Computed values

B3PW91 predicts that chalcopyrite magnesium silicon arsenide (under biaxial strain of -1.5% in the (001) plane) has a calculated minimum direct energy gap of 2.429 eV, a ΔE vs. the undeformed cell of 2.699 meV per atom and a mean in-plane stress σ∥ (positive = tensile) of -1.226 GPa. In experiments on unstrained MgSiAs2 (I-42d), the band gap is 1.83 eV. OFR2 predicts that monoclinic indium antimony telluride (In3SbTe2) (C2/m, no. 12) has an average DOS within approximately ±0.4 eV of the Fermi level of 0.310 states/eV per atom. DFT-HSE06 gives AlInNb2O8 (P2) a highest phonon frequency at q = 0 for the cell used in the calculation of 838.7 cm^-1 and an alloy formation enthalpy from the P2/c parent compounds InNbO4 and AlNbO4 of 31.42 meV per atom. MS2 gives tetragonal Sc2RuIn (P4/mmm, no. 123) (remark: doubtful) an average electron speed at the Fermi level of 5.698 10⁵ m/s. DFT-PBEsol gives Pb2HgS2Se (P-3m1) a calculated VBM–CBM gap of 0.15 eV. OFR2 gives fluorite-type PtSn2 (Fm-3m) (+1% biaxial strain in the (111) plane) an average DOS within approximately ±0.2 eV of the Fermi level of 0.342 states/eV per atom, an average electron speed at the Fermi level of 8.744 10⁵ m/s, a ΔE vs. the undeformed cell of 2.019 meV per atom and a mean in-plane stress σ∥ (positive = tensile) of 1.419 GPa. DFT-r2SCAN predicts that trigonal AlGaSi2O6 (P31m, no. 157) has a direction-averaged optical dielectric constant of 3.128, a directionally averaged long-wavelength refractive index of 1.769 and a birefringence Δn (ne − no) of 0.016. SCAN+rVV10 gives cubic MnRuNiAl (F-43m, no. 216) a net spin moment of 1.01 μB per atom. DFT-HSE06 predicts that tetragonal TaZr2CN2 (I4mm, no. 107) has a calculated VBM–CBM gap of 0.00 eV. DFT (LDA) gives PbZnTe2 (P3m1) an elastic modulus C44 of 7.69 GPa and a Hill-averaged Poisson ratio of 0.301. AM05 predicts that tetragonal VPd2Au (P4/mmm, no. 123) (+1.5% strain along [100], no Poisson relaxation) has an average DOS within approximately ±0.2 eV of the Fermi level of 0.887 states/eV per atom and an average electron speed at the Fermi level of 4.088 10⁵ m/s. vdW-DF3-opt1 predicts that rhombohedral Sc2ZnGeO6 (R3, no. 146) (under +1.8% shear between [11-20] and [1-100]) has a calculated VBM–CBM gap of 3.43 eV.